Benchmark for Eu3As2S8 (R-3c)

Volume. Calculations give 24.98 Å³/atom with r²SCAN+rVV10. In the lab it is 26.34 Å³/atom (293 K, diffraction).